r²SCAN+SOC run on Zn₂MoTi₂Zr [Cmmm], uniaxially strained by -1.5% along [001] finished: V/N = 16.5 Å³/atom
RPA@r²SCAN run on Ag₂Au [Immm] (remark: doubtful: it includes the strain energy of another functional's geometry) finished: E_f = -0.05 eV per atom
DFT-r2SCAN run on Cd4S3Te [Pm] finished: hole eff. mass (directional harmonic avg.) = 0.337 mₑ, shear modulus (VRH average) = 15.72 GPa, VRH-averaged elastic modulus E = 42.96 GPa, isotropic Poisson ratio (VRH) = 0.366, polycrystalline longitudinal sound velocity = 3.836 km/s
DFT-HSE06 run on Cu₂SrO₂ [I4₁/amd], uniaxially strained by +1.5% along [110] finished: unit cell dimension a = 5.530 Å, cell length c = 9.803 Å, crystal density = 5.466 g/cm3, ⟨dNN⟩ = 1.967 Å, shortest bond length from O to its first coordination sphere = 1.846 Å, maximum distance from O to its first-shell neighbors = 1.846 Å; vs experiment: unstrained Cu2SrO2 (I41/amd): a = 5.48 Å (single crystal, X-ray diffraction), density 5.54 g/cm³ (single crystal, X-ray density, X-ray diffraction)
DFT-r2SCAN run on Bi₂Ni₂Pd₂Zr₃As₂ [Pm], in the Zr₃Pd₂Ni₂Bi₂Sb₂ lattice (remark: doubtful: a control may not isolate what it is meant to, or may not be quite as described) finished: density of states within about 0.4 eV of the Fermi energy = 0.458 states/eV per atom
DFT-PBEsol run on CaAg₂SiS₄ [Pmn2₁], biaxially strained by +1.5% in the (001) plane finished: V/N = 22.5 Å³/atom
TASK run on Li₃Na₂RbP₂ [R3̄m] finished: hole eff. mass (directional harmonic avg.) = 0.921 mₑ
GW (G₀W₀@HSE06) run on ZrMoWO8 [Cm], +1.5% uniaxial strain along [010], other dimensions held finished: calculated Eg = 5.01 eV
r²SCAN+D3(BJ) run on As2S3 [P21/m] finished: conduction-band effective mass = 0.14 mₑ
PET-OMat-S (machine-learned potential) run on In₂Pt₃CuCe₄ [Amm2] finished: V/N = 23.1 Å³/atom
DFT (LDA) run on CuIr₆Fe [P4/mmm], uniaxially strained by -2.4% along [110] finished: density of states within about 0.2 eV of the Fermi energy = 1.292 states/eV per atom, highest spin moment of any atom = 0.001 Bohr magnetons
PBEsol+SOC run on SmAgAuGa2 [P4/nmm] finished: net magnetization = 1.17 Bohr magnetons per atom
DFT-r2SCAN run on HfPd8 [I4/mmm], +2% uniaxial strain along [001] finished: density of states within about 0.2 eV of the Fermi energy = 0.902 states/eV per atom, strain energy Es = 1.878 meV per atom, tension-positive uniaxial stress = 1.788 GPa
DFT-r2SCAN run on Ga₃Co₂ [P3̄m1], uniaxially strained by -1% along [0001] finished: unit cell dimension a = 3.997 Å, cell length c = 4.794 Å, crystal density = 8.186 g/cm3, ⟨dNN⟩ = 2.396 Å, shortest bond length from Ga to its first coordination sphere = 2.395 Å, maximum distance from Ga to its first-shell neighbors = 2.887 Å
DFT-PBEsol run on Zn₃CdSe₄ [P4̄m2] finished: shear modulus (VRH average) = 24.26 GPa, VRH-averaged elastic modulus E = 64.38 GPa, elastic tensor component C11 = 100.9 GPa, elastic tensor component C12 = 31.93 GPa, elastic tensor component C13 = 52.03 GPa
MACE-MPA-0+D3(BJ) (machine-learned potential) run on CO₂ [P4₂/mnm], initial structure: P42/mnm (remark: doubtful: it relaxed to a cell whose proportions differ from the given one's by over 8%) finished: V/N = 17.1 Å³/atom; vs experiment: CO2 (Pa-3): volume 14.82 Å³/atom (150 K, diffraction)
PET-OMat-S (machine-learned potential) run on RuAsTe [P2₁] finished: V/N = 20.2 Å³/atom
DFT-PBEsol run on AgCuNi₁₂Zn₂ [Cmmm], biaxially strained by -1.5% in the (001) plane finished: density of states within about 0.4 eV of the Fermi energy = 1.326 states/eV per atom, degree of spin polarisation around EF = -41.62 %, highest spin moment of any atom = 0.468 Bohr magnetons, strain energy Es = 5.093 meV per atom, average in-plane stress (tensile positive) = -5.015 GPa
HSE06+D3(BJ) run on HfZrPtS6 [P3m1] finished: calculated Eg = 1.19 eV
DFT-PBEsol run on ZrGeO₄ [I4₁/amd] finished: B0 = 205 GPa; vs experiment: ZrGeO4 (I41/a): bulk modulus 238 GPa (high-pressure angle-dispersive powder X-ray diffraction)
DFT-HSE06 run on InFeGaF6 [C2] finished: V/N = 16.9 Å³/atom
DFT-PBEsol run on In₃GaN₂Sb₂ [Pm] finished: V/N = 20.8 Å³/atom
DFT-HSE06 run on PtN₂ [Pa3̄], under uniaxial strain of +1.5% in the [001] direction, other dimensions fixed (remark: doubtful) finished: hole eff. mass (directional harmonic avg.) = 0.273 mₑ
DFT-r2SCAN run on Cu₂La₂O₅ [Pbam] finished: E_f = -2.43 eV per atom
DFT-HSE06 run on AlInSrF₆ [P312] finished: calculated Eg = 5.02 eV
DFT (LDA) run on InLi₆Ba₂ [P3̄m1] finished: V/N = 26.3 Å³/atom
optPBE-vdW run on SnAuSb [F4̄3m] (remark: doubtful) finished: density of states within about 0.4 eV of the Fermi energy = 0.374 states/eV per atom
DFT-PBEsol run on Ir₃MoTi₄ [I4/mmm], in the Hf₄MoIr₃ lattice finished: density of states within about 0.2 eV of the Fermi energy = 0.599 states/eV per atom, shear modulus (VRH average) = 51.84 GPa, VRH-averaged elastic modulus E = 134.6 GPa, elastic tensor component C11 = 188.2 GPa, elastic tensor component C12 = 80.07 GPa, elastic tensor component C13 = 56.31 GPa
DFT-HSE06 run on CsBrF₆ [R3̄m] finished: calculated Eg = 5.42 eV
DFT-PBEsol run on TiCoRhSi [Cmmm], at 2.5 GPa finished: V/N = 12.4 Å³/atom
DFT-PBEsol run on SnPb₄S₅ [R3̄m] finished: E_f = -0.53 eV per atom
DFT-HSE06 run on Cd₄Rh₂Mn [P4/mmm] finished: net magnetization = 0.00 Bohr magnetons per atom